Simulation summary

HSEsol gives orthorhombic iron disilicide (FeSi₂) [Cmce] a calculated smallest valence-to-conduction band separation at the same k-point of 1.75 eV, a D_calc of 5.24 g/cm3 and a ΔE vs. competing phases of -68 meV per atom. Experiment gives it a smallest direct gap of 0.85 eV (β, 298 K, optical measurements) and a density of 4.93 g/cm³ (298 K, pycnometric).
r²SCANh gives P2-sodium cobalt oxide [P6₃/mmc] a calculated smallest valence-to-conduction band separation at the same k-point of 3.34 eV, a D_calc of 5.12 g/cm3 and a ΔE vs. competing phases of 13 meV per atom.
HSE predicts that wurtzite boron monophosphide has a calculated smallest valence-to-conduction band separation at the same k-point of 3.62 eV. Experimentally, BP (F-43m) has a smallest direct gap of 4.25 eV (film, photo- and electroreflectance).
r²SCANh gives orthorhombic CaIO₂Sb [Cmcm] a calculated smallest valence-to-conduction band separation at the same k-point of 4.13 eV, a D_calc of 5.20 g/cm3 and a ΔE vs. competing phases of -25 meV per atom.
HSE gives tetragonal LiO₂Y [P4/nmm] a calculated smallest valence-to-conduction band separation at the same k-point of 2.90 eV.
HSE predicts that monoclinic BrClTe [P2₁/c] has a calculated smallest valence-to-conduction band separation at the same k-point of 1.92 eV.
HSE gives MgHgSe2 [Pmn21] a calculated smallest valence-to-conduction band separation at the same k-point of 1.35 eV.
HSE predicts that orthorhombic Br₄CaK₂ [Pbam] has a calculated smallest valence-to-conduction band separation at the same k-point of 5.54 eV.
HSE gives orthorhombic CaF₅Sb [Pbcm] a calculated smallest valence-to-conduction band separation at the same k-point of 6.26 eV.
HSE predicts that triclinic BBeLiO₃ [P1̄] has a calculated smallest valence-to-conduction band separation at the same k-point of 8.30 eV.
HSE gives orthorhombic Ca₃O₇Sn₂ [Cmc2₁] a calculated smallest valence-to-conduction band separation at the same k-point of 4.52 eV and a D_calc of 5.00 g/cm3.
HSE predicts that Ca3P4 [Fdd2] has a calculated smallest valence-to-conduction band separation at the same k-point of 1.71 eV.
HSE gives BaFe2(SeO3)4 [P2/c] a calculated smallest valence-to-conduction band separation at the same k-point of 3.52 eV, a D_calc of 4.41 g/cm3 and a ΔE vs. competing phases of -22 meV per atom.
HSE predicts that rock-salt strontium monoxide has a calculated smallest valence-to-conduction band separation at the same k-point of 4.89 eV and a calculated electronic band gap E_g with SOC included of 4.77 eV. When it is measured, the smallest direct gap is 5.79 eV (NaCl structure, 2 K, at X) and the band gap is 5.7 eV.
HSE predicts that orthorhombic As₃Ge₃Rb [Pnma] has a calculated smallest valence-to-conduction band separation at the same k-point of 1.52 eV.
HSE gives hexagonal barium aluminum oxide (BaAl₂O₄) [P6₃22] a calculated smallest valence-to-conduction band separation at the same k-point of 5.77 eV. Experimentally, BaAl2O4 (P63) has an optical gap of 6.5 eV (roughly, at 10 K, by ultraviolet excitation spectroscopy, on a powder).